First-principles data

compound  symmetry  system  theory  remark  result  measured
orthorhombic ScRuSi  -  -  r2SCAN  -  computed bandgap energy 0.00 eV  band gap 0 eV (a metal, no gap)
cubic Laves phase YIr2  -  compare: elements  BEEF-vdW  -  formation energy calculated with the BEEF-vdW functional -0.810 eV/atom; BEEF-vdW ensemble spread in E_form 0.128 eV/atom  formation enthalpy -178 kJ/mol, or -0.616 eV per atom (give or take 0.029, by direct-synthesis calorimetry)
BiSb3S6  P21/m  -  HSE06  -  computed minimum direct energy gap 1.82 eV  -
rock-salt SrSe  Fm-3m  -  r²SCAN+rVV10  -  atomic volume 30.4 A^3/atom  volume 30.23 Å³/atom (diffraction)
P4O3S6  P21/m  (011) surface  r²SCAN+D4  -  surface energy per unit area 0.11 J/m²  -
Zr3Pd4Sb4  I-42m  -  r²SCANh  -  computed bandgap energy 1.13 eV  -
CaPd3O4  Pm-3n  -  r2SCAN  -  shear elastic modulus 61 GPa; Young's modulus E 164 GPa  -
FeAl6  Cmcm  -  r2SCAN  -  ρ 3.52 g cm⁻³; energy relative to competing phases 6 meV/atom; cohesion energy 3.87 eV/atom; total DOS at the Fermi energy 0.332 per eV per atom  density 3.45 g/cm³ (orthorhombic)
D019 Fe3Sn  -  -  r2SCAN  -  shear elastic modulus 51 GPa; Young's modulus E 134 GPa  -
Yb2S3  Ia-3  -  r2SCAN  the magnetic order is undecided  net magnetization 0.20 μB per atom  -
Rb2Te2  Pbam  -  r²SCAN+rVV10  -  atomic volume 38.6 A^3/atom  -
Zn2ZrO4  P4322  -  HSE06  -  computed minimum direct energy gap 4.71 eV  -
Ag6AuIn  P-6m2  -  r2SCAN  -  enthalpy of formation -0.05 eV/atom  -
Nb3P  I-4  (310) face  r2SCAN  -  surface energy per unit area 2.29 J/m²  -
LaAuO2  P63/mmc  -  r2SCAN  -  shear elastic modulus 18 GPa; Young's modulus E 52 GPa  -
SrReO4  P21/c  -  r2SCAN  -  net magnetization 0.00 μB per atom  -
Sr2CeMnO6  P21/c  -  r²SCAN+U  -  ρ 5.76 g cm⁻³; energy relative to competing phases 47 meV/atom  -
Fe3Co  P-6m2  -  r2SCAN  -  largest local moment 2.84 μ_B; magnetic polarization J 2.49 T; absolute value of the spin polarization at E_F 73 %; energy gain of the FM state over the most stable alternative spin configuration 45.3 meV per magnetic atom  Fe3Co (phase not stated): saturation magnetisation 2.504 T (298 K)
AlSiCN  P3m1  -  r²SCAN+rVV10  -  ρ 3.25 g cm⁻³; energy relative to competing phases 39 meV/atom; cohesion energy 6.23 eV/atom  -
TaCo2Al5  I4/mmm  -  r2SCAN  -  atomic volume 13.5 A^3/atom  -
Sc2Ti3Si4  Pnma  -  r2SCAN  -  computed bandgap energy 0.00 eV  -
FeAl  P4/mmm  -  r²SCAN with spin-orbit coupling in second variation  -  μ_orb of the most magnetic atom (r2SCAN) 0.051 μ_B  -
Nd2Ti3O8I2  Pbcn  -  r²SCAN+rVV10  4f moments left out  net magnetization 0.00 μB per atom  -
Sc2ZnN  Cmcm  -  r2SCAN  -  shear elastic modulus 57 GPa; Young's modulus E 147 GPa  -
MgNiGe  Pnma  (112) face, NM calculation  r2SCAN  -  work function 4.19 eV  -
Hf2ZrN4  I-42d  -  the RPA on formation and cohesion (on r²SCAN's orbitals)  from hcp Zr  RPA-calculated E_form -1.66 eV/atom  -
Sr2CrSbO6  C2/m  (22-1) surface  r²SCAN+U  -  surface energy per unit area 1.41 J/m²  -
half-Heusler ZrNiSn  -  -  r2SCAN  -  E(ZrBeSi-type) − E(this structure) 257 meV/atom  -
GaRuO4  P21/c  -  PBEsol+DMFT at 600 K, paramagnetic  -  instantaneous on-site magnetic moment m_inst (DMFT) 2.591 μ_B; DMFT local moment m_loc on long timescales 2.24 μ_B; paramagnetic DMFT band gap 0.3 eV  -
cotunnite-type SrH2  Pnma  -  the RPA on formation and cohesion (on r²SCAN's orbitals)  -  RPA cohesive energy 2.71 eV/atom; RPA-calculated E_form -0.65 eV/atom  cohesive energy 2.69 eV per atom, formation enthalpy -43 kcal/mol (298 K)
CeCuIn  P-62m  -  r2SCAN  the magnetic order is undecided  largest local moment 1.05 μ_B; magnetic polarization J 0.22 T; absolute value of the spin polarization at E_F 51 %; energy gain of the FM state over the most stable alternative spin configuration 0.0 meV per magnetic atom  -
Nb2Mn3Co  P63/mmc  -  r2SCAN  -  enthalpy of formation -0.08 eV/atom  -